DFT results

LDA gives CdBiO2Cl (space group Cmcm) (remark: without LO-TO splitting) a highest-frequency Γ mode without LO–TO splitting of 577 cm^-1.

r2SCAN gives hexagonal Ta₂NbC₃ (space group P6̄m2) (-2% uniaxial strain along [0001]) a density of states within about 0.4 eV of the Fermi energy of 0.404 states/eV per atom.

vdW-DF-cx predicts that 1T-TiSe2 (space group P-3m1) (+0.5% biaxial strain in the (0001) plane) has a volume of 21.8 Å3/atom. Experimentally, unstrained TiSe2 (P-3m1) has a volume of 21.80 Å³/atom (diffraction).

PBEsol gives cubic YHg (space group Pm3̄m) a density of states within about 0.2 eV of the Fermi energy of 1.173 states/eV per atom, a Fermi-surface average of vF of 3.191 10⁵ m/s, a GH of 28.46 GPa, a Young's modulus (Voigt–Reuss–Hill average) of 75.71 GPa, a second-order elastic constant C11 of 97.33 GPa and a second-order elastic constant C12 of 62.72 GPa.

rVV10 gives CdSnO2 (space group P4mm) an enthalpy of formation of -1.14 eV/atom.

PBEsol gives orthorhombic ordered WSi₁.₅Ge₀.₅ (space group Amm2) an enthalpy of formation of -0.32 eV/atom.

CHGNet 0.3.0+D3(BJ) (machine-learned potential) gives orthorhombic Sb₂S₃ (antimony(III) sulfide) (space group Pnma) (-0.75% uniaxial strain along [010]) a volume of 21.6 Å3/atom. In experiments on unstrained Sb2S3 (Pnma), the volume is 24.25 Å³/atom (173 K, diffraction).

PBEsol predicts that NaScF4 (space group R-3m) has a lattice parameter along the a axis of 3.715 angstrom, a cell length c of 18.28 angstrom, a crystal density of 3.281 g/cm³ and a nearest-neighbor distance averaged over all atoms of 2.122 angstrom.

LDA predicts that trigonal AlSn (space group P3m1) has a volume of 21.5 Å3/atom.

PET-OMAD-S (machine-learned potential) gives orthorhombic SnCN₂ (space group Ima2) (remark: without LO-TO splitting) a highest-frequency Γ mode without LO–TO splitting of 1260 cm^-1.

r2SCAN gives rhombohedral GaPSe₃ (space group R3̄) a density of states within about 0.2 eV of the Fermi energy of 0.416 states/eV per atom.

rVV10 gives trigonal HfSnSe₂Te₂ (space group P3m1) (on the lattice of HfPtSe2Te2) a density of states within about 0.2 eV of the Fermi energy of 0.269 states/eV per atom.

PW91 predicts that TlAlH4 (space group I4/mcm) (+4.5% biaxial strain in the (001) plane) has a volume of 12.6 Å3/atom.

r2SCAN gives trigonal InGa₂P₂As (space group P3m1) (at 6 GPa) a volume of 21.3 Å3/atom.

PBEsol gives orthorhombic TaSbO₅ (space group Amm2) (-2.4% uniaxial strain along [010], other dimensions held) a reciprocal of the direction-averaged inverse hole effective mass of 2.012 m₀, a strain-induced change in total energy of 9.150 meV per atom and an axial stress under uniaxial loading (tensile positive) of -8.641 GPa.

MEAM (force field) gives rhombohedral CoCu (space group R3̄m) a GH of 67.04 GPa, a Young's modulus (Voigt–Reuss–Hill average) of 180.6 GPa, a relative total energy (P2/m phase taken as zero) of -19.26 meV per atom, a Poisson's ratio from the Hill-averaged bulk and shear moduli of 0.347, an aggregate compressional wave velocity VP of 5.719 km/s and a polycrystalline transverse sound velocity of 2.766 km/s.

LDA predicts that a 2D form of ZrSSe (+3% biaxial strain in its plane) has a lowest zone-center optical phonon frequency (negative if imaginary) of 114.3 cm^-1.

PET-OMat-S (machine-learned potential) gives orthorhombic V₃Mn (space group Cmmm) (remark: without LO-TO splitting) a highest-frequency Γ mode without LO–TO splitting of 267 cm^-1.

PET-OMAD-S (machine-learned potential) predicts that tetragonal ZnIn₂Te₄ (zinc indium telluride) (space group I4̄) has a volume of 32.6 Å3/atom.

rSCAN predicts that Ru (elemental ruthenium) (at 16 GPa) has a density of states within about 0.2 eV of the Fermi energy of 0.743 states/eV per atom.

PBE gives a 2D form of BiTeI (bismuth tellurium iodide) (-0.75% biaxial strain in its plane) (remark: doubtful) an IP of 5.61 eV.

HSE06 predicts that Pb2SnTiO6 (space group Pmm2) has a calculated direct band gap of 3.415 eV.

PBE predicts that wurtzite indium monophosphide (space group P6₃mc) has a second-order elastic constant C33 of 121.0 GPa, a second-order elastic constant C44 of 26.22 GPa, a Poisson's ratio from the Hill-averaged bulk and shear moduli of 0.278, an empirically estimated Vickers hardness of 4.731 GPa, an aggregate compressional wave velocity VP of 4.708 km/s and a polycrystalline transverse sound velocity of 2.611 km/s. In experiments on InP (F-43m), the Poisson's ratio is 0.36, the microindentation hardness is 4.3 GPa (300 K) and the transverse speed of sound is 3.1 km/s. In experiments on InP (zincblende, F-43m), the longitudinal speed of sound is 5.13 km/s (300 K).

LDA gives CdI2-type magnesium diiodide (+1.2% biaxial strain in the (0001) plane) a calculated E_gap of 3.24 eV.

LDA gives orthorhombic RuCoNi₃Al₅ (space group Amm2) (+1.5% uniaxial strain along [010]) a density of states within about 0.2 eV of the Fermi energy of 0.566 states/eV per atom, a spin polarization near the Fermi level of -1.25 % and a largest atomic spin magnetic moment of 0.131 μB.

PBE predicts that Cu3Cl2Br (space group I4/mmm) has a reciprocal of the direction-averaged inverse hole effective mass of 0.706 m₀.

PBE gives rhombohedral C₂Si₃ (space group R3m) an enthalpy of formation of -0.02 eV/atom.

r2SCAN gives hexagonal BN (boron nitride) (space group P6₃/mmc) (started as NiAs type) a calculated direct band gap of 5.381 eV. In experiments on BN (hexagonal (layered), P63/mmc), the smallest direct gap is 6.42 eV (film, 300 K, photocurrent excitation spectroscopy).

LDA predicts that monoclinic Sn₂PtS₅Se (space group Cm) (+3% biaxial strain in the (100) plane) has a calculated direct band gap of 0.940 eV.

PBEsol gives tetragonal Ba₂SnPbO₆ (space group P4/mmm) a lattice parameter along the a axis of 4.201 angstrom, a cell length c of 8.411 angstrom, a crystal density of 7.794 g/cm³ and a nearest-neighbor distance averaged over all atoms of 2.248 angstrom.

r2SCAN predicts that rhombohedral AuVO₂ (space group R3̄m) (remark: doubtful) has a density of states within about 0.2 eV of the Fermi energy of 0.771 states/eV per atom and a Fermi-surface average of vF of 2.957 10⁵ m/s.

r2SCAN predicts that bixbyite aluminium oxide (space group Ia3̄) has an electron effective mass m* of 0.40 m₀.